We ran r²SCANh on lithium niobite (LiNbO₂) and found that its computed minimum direct band gap is 2.388 eV.
We ran HSE06 on AlN (P42/mnm) (-1.5% uniaxial strain along [110]) and found that its computed minimum direct band gap is 5.296 eV. As measured, AlN (F-43m) has a smallest direct gap of 5.93 eV (film, spectroscopic ellipsometry).
When BIMg₂N₂ (C2/c, No. 15) is calculated with HSE06, the computed minimum direct band gap is 4.617 eV.
When CdH₆IrLi (F-43m, No. 216) is calculated with PBEsol, the computed minimum direct band gap is 3.696 eV.
When cubic Hf3N4 (I-43d) is calculated with HSE06, the computed minimum direct band gap is 1.925 eV. When it is measured, the band gap is 1.8 eV (cubic (c-Hf3N4)).
We ran HISS on ordered GaP₀.₈As₀.₂ (R3m, No. 160) (on the lattice of Ga5P4Sb) and found that its computed minimum direct band gap is 2.376 eV. In the lab, GaP0.8As0.2 (alloy, F-43m) shows a smallest direct gap of 2.44 eV (polycrystal, 1e+17 carriers per cm³, 300 K, electroreflectance).
We ran r2SCAN on CaMgSn2O6 (Imm2) and found that its computed minimum direct band gap is 2.681 eV.
We ran HSE06 on F₃Li₃MoO₃ (R3, No. 146) and found that its computed minimum direct band gap is 5.753 eV.
When Br₂Li₅N (Immm, No. 71) (at 4 GPa) is calculated with HSE06, the computed minimum direct band gap is 3.616 eV.
We ran HSE06 on Y2SiMoO8 (I-4) (+2.4% biaxial strain in the (001) plane, other dimensions held) and found that its computed minimum direct band gap is 3.728 eV.
We ran HSE06 on BiFO₂Pb (P2₁/m, No. 11) (+1.5% uniaxial strain along [001]) and found that its computed minimum direct band gap is 3.398 eV.
When tin monoxide (Pmn2₁, No. 31) is calculated with HSE06, the computed minimum direct band gap is 2.777 eV. Measurements on SnO (P4/nmm) find a smallest direct gap of 2.27 eV.
When rhombohedral tungsten disulfide is calculated with HSE06+D3(BJ), the computed minimum direct band gap is 2.373 eV. In the lab, it shows a smallest direct gap of 2.06 eV (3R, 77 K, A exciton transition energy, exciton binding not added).
We ran HSE06 on CdMgMoO₆Zn (R3, No. 146) and found that its computed minimum direct band gap is 3.548 eV and its hole eff. mass (directional harmonic avg.) is 2.074 mₑ.
When CuAs3O8 (C2/m) is calculated with HSE12s (remark: doubtful: it relaxed to a cell whose proportions differ from the given one's by over 8%), the computed minimum direct band gap is 2.234 eV and the hole eff. mass (directional harmonic avg.) is 8.233 mₑ.
We ran GW (G₀W₀@HSE06) on MgCu2GeSe4 (I-42m) and found that its computed minimum direct band gap is 1.280 eV.